Na [Im-3m]
functional: WC
bulk modulus: 8 GPa
expt.: bulk modulus = 6.815 GPa (bcc)

Li4AsCl [R-3m, #166]
functional: GGA-PBEsol
bulk modulus: 21 GPa

InScAlN3 [P3m1, #156]
functional: PET-OMat-S (machine-learned potential)
bulk modulus: 142 GPa

Mo3Ni [Pm-3m, #221]
functional: GGA-PBEsol
bulk modulus: 264 GPa

rock-salt lanthanum nitride [Fm-3m, #225]
functional: r²SCAN
bulk modulus: 138 GPa
expt.: bulk modulus = 135.5 GPa (powder, high-pressure XRD)

InGaSe2 [P63mc]
functional: LDA
bulk modulus: 38 GPa

bcc tantalum
functional: PET-OMAD-S (machine-learned potential)
bulk modulus: 177 GPa
expt.: bulk modulus = 200 GPa (bcc)

Mn2Fe3 [C2/m, #12]
functional: MEAM (force field)
bulk modulus: 150 GPa
expt.: Mn2Fe3 (alloy, Fm-3m): bulk modulus = 123 GPa (293 K, ultrasonic pulse-echo overlap)

AgAl5 [P2/m, #10]
functional: MACE-MPA-0 (machine-learned potential)
bulk modulus: 82 GPa

Ga5Al3Se8 [P3m1]
functional: PET-OMat-S+D3(BJ) (machine-learned potential)
bulk modulus: 30 GPa

W2Mo2S7Se [Pm]
functional: MACE-MPA-0+D3(BJ) (machine-learned potential)
bulk modulus: 66 GPa

RuFe3Si4 [R3, #146]
functional: PET-OMat-S (machine-learned potential)
bulk modulus: 209 GPa

Pd [Fm-3m]
functional: CHGNet 0.3.0 (machine-learned potential)
bulk modulus: 161 GPa
expt.: bulk modulus = 180.8 GPa (fcc)

CsCl-type ZnY
functional: GGA-PBE
bulk modulus: 61 GPa
expt.: bulk modulus = 64.2 GPa (single crystal, from single-crystal elastic constants)

Pt [Fm-3m]
functional: GGA-PBE
bulk modulus: 249 GPa
expt.: bulk modulus = 278 GPa

Nb2Se5 [I4/mmm, #139]
functional: SevenNet-0 (machine-learned potential)
bulk modulus: 50 GPa